First-principles data

LDA run on RuTe₅ [Cmmm, no. 65], external pressure of 1.5 GPa finished: mean atomic volume = 27 Å^3/atom
PBEsol run on HfNbNi [Ima2] finished: isotropic aggregate VP = 4.586 km/s, vt (polycrystal) = 2.050 km/s, Debye temperature from elastic wave velocities = 272.4 K
mBEEF run on Sr₂MgPbS₄ [P2/m, no. 10] finished: E_f = -1.7 eV per atom
r²SCAN+D3(BJ) run on Cu₂SnCl₆ [R3, no. 146], ε_biax = +3% in the (0001) plane finished: lowest optical-branch frequency at the BZ center (negative for an imaginary mode) = 62.58 cm⁻¹
r2SCAN run on AlN [F4̄3m, no. 216], +1.5% axial strain in the [001] direction finished: strain energy per atom = 1.424 meV/atom, uniaxial stress (tension positive) = 3.115 GPa
PET-OMat-S (machine-learned potential) run on Ni₃In [P6₃/mmc, no. 194], ε_biax = +3% in the (112̄0) plane finished: mean atomic volume = 13 Å^3/atom
BEEF-vdW run on NaBeBi [P6₃/mmc, no. 194] finished: average electron effective mass = 0.09 m0
PET-OMAD-S (machine-learned potential) run on SrMgAu₂Si₂ [P3̄m1, no. 164] finished: Hill-averaged shear modulus GH = 39.95 GPa, Hill-averaged Young's modulus = 101.9 GPa, stiffness matrix element C11 = 172.3 GPa, stiffness matrix element C12 = 59.79 GPa, stiffness matrix element C13 = 45.12 GPa, stiffness matrix element C33 = 84.31 GPa
PBEsol run on perovskite LaInO₃, -2.25% axial strain in the [100] direction finished: mean atomic volume = 14 Å^3/atom [lab value: unstrained LaInO3 (Pnma): volume 13.97 Å³/atom (295 K, diffraction)]
SOGGA11 run on Fe₅Sn [P3̄m1, no. 164] finished: mean atomic volume = 14 Å^3/atom
HSEsol run on TaVNbRu [P4mm, no. 99] (remark: without LO-TO splitting) finished: highest Γ-point phonon frequency = 298 cm⁻¹
PBEsol run on TaNbP₂ [Pmm2, no. 25], ε_biax = +1.5% in the (010) plane finished: lowest optical-branch frequency at the BZ center (negative for an imaginary mode) = 82.35 cm⁻¹
r2SCAN run on orthorhombic SrCuO₂, sheared by +1.2% between the [010] and [001] axes finished: ⟨dNN⟩ = 2.035 Å, smallest first-neighbour distance of strontium = 2.482 Å, longest Sr bond length in the first coordination shell = 2.675 Å
vdW-DF3-opt2 run on SnZr₂S₃Se₃ [P3m1, no. 156] finished: E_f = -1.2 eV per atom
r2SCAN run on ZnBAlS₄ [I4̄, no. 82] finished: E_f = -0.9 eV per atom
PET-OMAD-S (machine-learned potential) run on Ba₄AsTe₂I [I4/mmm, no. 139] finished: lowest optical-branch frequency at the BZ center (negative for an imaginary mode) = 34.44 cm⁻¹